{"formula": "CaMn2O5", "sg": "No. 59", "case": "uniaxial [001] strain of +3%", "xc": "PBEsol+U", "maximum site-projected spin moment [μ_B]": 2.946}
{"formula": "MgVI4", "sg": "No. 12", "case": "parallel spin alignment", "xc": "LDA", "maximum site-projected spin moment [μ_B]": 2.667}
{"formula": "Ni3Nb2S8", "sg": "No. 164", "xc": "HSE06+D3(BJ)", "remark": "not the ground state", "maximum site-projected spin moment [μ_B]": 1.485}
{"formula": "FeAl5", "sg": "No. 189", "xc": "HSEsol", "maximum site-projected spin moment [μ_B]": 2.448}
{"formula": "BaVAs2O8", "sg": "No. 12", "case": "at 5 GPa", "xc": "r2SCAN", "maximum site-projected spin moment [μ_B]": 0.985}
{"formula": "TaCoSi", "sg": "No. 216", "case": "at the lattice parameters of WCoSi", "xc": "PBEsol", "maximum site-projected spin moment [μ_B]": 0.000}
{"formula": "W3VSe8", "sg": "No. 187", "xc": "MS0", "maximum site-projected spin moment [μ_B]": 1.125}
{"formula": "C8H20AsLiO4", "sg": "C2/c", "case": "at 12 GPa", "xc": "HSE06+D3(BJ)", "maximum site-projected spin moment [μ_B]": 0.771}
{"formula": "C12H12Cl4CuN2", "sg": "P-1", "xc": "optB88-vdW", "maximum site-projected spin moment [μ_B]": 0.467}
{"formula": "KRbNaHoF6", "sg": "P4/nmm", "xc": "r2SCAN", "maximum site-projected spin moment [μ_B]": 3.889}
{"formula": "MgMn5Te6", "sg": "P3m1", "xc": "LDA+U", "maximum site-projected spin moment [μ_B]": 4.578}
{"formula": "VSnS3Se", "sg": "No. 46", "case": "biaxially strained by -2% in the (001) plane", "xc": "HSE03", "maximum site-projected spin moment [μ_B]": 1.153}
{"formula": "Sr2CuN2O8", "sg": "No. 12", "xc": "HSE06", "maximum site-projected spin moment [μ_B]": 0.675, "median optical transition energy E_med [eV]": 12.44}
{"formula": "Gd3SbO3", "sg": "C2/m", "xc": "HISS", "remark": "not the ground state", "maximum site-projected spin moment [μ_B]": 6.929}
{"formula": "C12H10CuN12", "sg": "No. 2", "case": "biaxially strained by +0.75% in the (001) plane", "xc": "PBE0-1/3", "maximum site-projected spin moment [μ_B]": 0.786}
{"formula": "Sc4Fe2O", "sg": "No. 139", "xc": "HSE06", "maximum site-projected spin moment [μ_B]": 2.773}
{"formula": "CsKUBr6", "sg": "No. 216", "xc": "LDA+U", "maximum site-projected spin moment [μ_B]": 1.961}
{"formula": "VPt2S6", "sg": "R-3", "case": "spins alternating (10-11) planes", "xc": "HISS", "remark": "doubtful: the run may have ended in a false, metastable or unconverged electronic or spin state", "maximum site-projected spin moment [μ_B]": 1.782}
{"formula": "Magnéli phase V9O17", "case": "biaxially strained by +1.5% in the (001) plane", "xc": "HSE06", "remark": "doubtful: the cells may differ in a second way, such as a distortion that only some of them made, so their differences needn't come from the stated change", "maximum site-projected spin moment [μ_B]": 1.421}
{"formula": "VSSe", "sg": "No. 8", "xc": "r2SCAN+D3(BJ)", "maximum site-projected spin moment [μ_B]": 1.106}
{"formula": "C14H12CoN2O10", "sg": "P-1", "case": "at 8 GPa", "xc": "rVV10", "maximum site-projected spin moment [μ_B]": 0.119}
{"formula": "alpha-NiMoO4", "sg": "C2/m", "case": "+2.4% biaxial strain in the (100) plane, other dimensions held", "xc": "r2SCAN+rVV10", "maximum site-projected spin moment [μ_B]": 1.677, "ΔE vs. the undeformed cell [meV atom⁻¹]": 13.98, "⟨σ∥⟩ (tension positive) [GPa]": 7.299, "measured": "unstrained NiMoO4 (C2/m): ordered moment 1.45 μB (for Ni, 1.5 K, neutron powder diffraction)"}
{"formula": "RbFeGaF6", "sg": "No. 149", "xc": "mTASK", "maximum site-projected spin moment [μ_B]": 3.824}
{"formula": "FeIr2", "sg": "No. 12", "case": "spin spiral with a rotation angle of 120°", "xc": "PBEsol", "maximum site-projected spin moment [μ_B]": 2.109, "energy referenced to the calculation started from parallel spins [meV per Fe atom]": -22.95}